{"formula": "CaPd5", "sg": "P6/mmm", "case": "on the lattice of CaCu5", "xc": "GGA-PBE", "mean nearest-neighbour (NN) spacing [Å]": 2.581, "average distance from the Pd site to its first coordination shell [Å]": 2.525}
{"formula": "HfNb2TiO8", "sg": "Cmm2", "xc": "LDA", "remark": "doubtful: it includes the strain energy of another functional's geometry", "formation energy per atom [eV atom⁻¹]": -3.24}
{"formula": "AlBiFe₂O₆", "sg": "#146", "xc": "GGA-PBEsol", "DOS at E_F [states/eV per atom]": 0.538, "spin polarization P close to the Fermi level [%]": -100, "maximum spin magnetic moment on a single atom [Bohr magnetons]": 3.640}
{"formula": "rutile (TiO₂)", "case": "(001) plane strained biaxially by +1.5%", "xc": "GGA-PBE", "lattice parameter a [Å]": 4.716, "lattice constant c [Å]": 2.940, "D_calc [g cm⁻³]": 4.058, "mean nearest-neighbour (NN) spacing [Å]": 1.957, "smallest first-neighbour distance of oxygen [Å]": 1.957, "longest O bond length in the first coordination shell [Å]": 2.042, "measured": "unstrained TiO2 (rutile, P42/mnm): a = 4.594 Å, density = 4.26 g/cm³ (specific gravity)"}